cubic elemental iron (Fe) (space group Fm-3m)
functional: PET-OMat-S (machine-learned potential)
shear modulus (Hill average): 99.91 GPa
Young's modulus (Hill average): 229.4 GPa
elastic constant C11: 168.6 GPa
elastic constant C12: 78.64 GPa
elastic constant C44: 169.1 GPa
Poisson's ratio (Hill average): 0.148
expt.: Fe (Im-3m): shear modulus 81.4 GPa (polycrystal, 293 K, soft), Young's modulus 197 GPa (refined iron), Poisson's ratio 0.29 (polycrystal, 295 K)

SnZnTeSe (space group R3m)
functional: SevenNet-0 (machine-learned potential)
shear modulus (Hill average): 14.15 GPa
Young's modulus (Hill average): 38.02 GPa
Poisson's ratio (Hill average): 0.343
longitudinal speed of sound in a polycrystal: 3.226 km/s
transverse speed of sound in a polycrystal: 1.576 km/s
elastic Debye temperature: 172.6 K

monoclinic Ga2AlAs3 (space group Cc)
functional: PET-OMat-S (machine-learned potential)
shear modulus (Hill average): 39.38 GPa
Young's modulus (Hill average): 97.46 GPa
highest zone-centre vibration of the computed cell: 340.6 cm⁻¹
energy relative to the Imm2 order: 0.052 meV/atom

cubic SnGe (space group F-43m)
functional: GFN1-xTB (tight binding)
shear modulus (Hill average): 22.67 GPa
Young's modulus (Hill average): 60.93 GPa
elastic constant C11: 86.32 GPa
elastic constant C12: 54.36 GPa
elastic constant C44: 28.66 GPa

tetragonal Ru2PtNiAl4 (space group P4/mmm)
functional: MACE-MPA-0 (machine-learned potential)
shear modulus (Hill average): 96.29 GPa
Young's modulus (Hill average): 248.6 GPa
elastic constant C11: 319.4 GPa
elastic constant C12: 144.1 GPa
elastic constant C13: 134.7 GPa
elastic constant C33: 319.9 GPa

ZrPdSn (space group F-43m)
functional: PET-MAD-S 1.6 (machine-learned potential)
shear modulus (Hill average): 57.97 GPa
Young's modulus (Hill average): 150.1 GPa
elastic constant C11: 189.4 GPa
elastic constant C12: 88.41 GPa
elastic constant C44: 63.56 GPa
Poisson's ratio (Hill average): 0.295

orthorhombic V2SnGeH2 (space group Pmm2)
functional: PET-OMat-S (machine-learned potential)
shear modulus (Hill average): 72.91 GPa
Young's modulus (Hill average): 183.1 GPa
Poisson's ratio (Hill average): 0.255
longitudinal speed of sound in a polycrystal: 5.636 km/s
transverse speed of sound in a polycrystal: 3.231 km/s
elastic Debye temperature: 470.7 K

tetragonal BaAl4Si3 (space group P4/mmm), constrained to the BaMg4Si3 lattice
functional: SevenNet-l3i5 (machine-learned potential)
shear modulus (Hill average): 6.93 GPa
Young's modulus (Hill average): 18.78 GPa
elastic constant C11: 60.10 GPa
elastic constant C12: 33.41 GPa
elastic constant C13: 20.63 GPa
elastic constant C33: 14.10 GPa

cubic palladium (Pd) (space group Fm-3m)
functional: GFN1-xTB (tight binding)
shear modulus (Hill average): 12.92 GPa
Young's modulus (Hill average): 37.67 GPa
elastic constant C11: 154.9 GPa
elastic constant C12: 147.0 GPa
elastic constant C44: 26.92 GPa
expt.: shear modulus 43 GPa (polycrystal, coarse-grained, fully dense), Young's modulus 115 GPa, C11 227 GPa (single crystal), C12 177.1 GPa (single crystal, 293 K, ultrasonic), C44 72 GPa (single crystal)

rhombohedral GeSnN2 (space group R-3m)
functional: GGA-PBE
shear modulus (Hill average): 67.65 GPa
Young's modulus (Hill average): 174.8 GPa
elastic constant C11: 260.9 GPa
elastic constant C12: 96.95 GPa
elastic constant C13: 85.30 GPa
elastic constant C33: 212.7 GPa

In2GaSb3 (space group I-4m2)
functional: PET-OMat-S (machine-learned potential)
shear modulus (Hill average): 19.42 GPa
Young's modulus (Hill average): 49.61 GPa
elastic constant C11: 66.57 GPa
elastic constant C12: 15.52 GPa
elastic constant C13: 29.03 GPa
elastic constant C33: 54.08 GPa

cubic rhodium triantimonide (RhSb3) (space group Im-3)
functional: SevenNet-0 (machine-learned potential)
shear modulus (Hill average): 20.81 GPa
Young's modulus (Hill average): 57.85 GPa
elastic constant C11: 127.5 GPa
elastic constant C12: 67.74 GPa
elastic constant C44: 16.29 GPa
Poisson's ratio (Hill average): 0.390

tetragonal YGaN2 (space group P4/mmm), constrained to the YInN2 lattice
functional: PET-OMat-S (machine-learned potential)
shear modulus (Hill average): 81.44 GPa
Young's modulus (Hill average): 191.0 GPa
elastic constant C11: 236.9 GPa
elastic constant C12: -8.15 GPa
elastic constant C13: 60.97 GPa
elastic constant C33: 174.3 GPa

ZrTaSi2 (space group Pmmm)
functional: MACE-MPA-0 (machine-learned potential)
shear modulus (Hill average): 54.62 GPa
Young's modulus (Hill average): 145.3 GPa
Poisson's ratio (Hill average): 0.330
longitudinal speed of sound in a polycrystal: 5.154 km/s
transverse speed of sound in a polycrystal: 2.597 km/s
elastic Debye temperature: 338.3 K

monoclinic YSc4InN6 (space group C2/m)
functional: SevenNet-0 (machine-learned potential)
shear modulus (Hill average): 94.07 GPa
Young's modulus (Hill average): 242.1 GPa
Poisson's ratio (Hill average): 0.287
longitudinal speed of sound in a polycrystal: 7.731 km/s
transverse speed of sound in a polycrystal: 4.227 km/s
elastic Debye temperature: 608.1 K

BaSrRu2O6 (space group Imm2)
functional: SevenNet-0 (machine-learned potential)
shear modulus (Hill average): 32.84 GPa
Young's modulus (Hill average): 91.53 GPa
Poisson's ratio (Hill average): 0.394
longitudinal speed of sound in a polycrystal: 5.300 km/s
transverse speed of sound in a polycrystal: 2.221 km/s
elastic Debye temperature: 317.7 K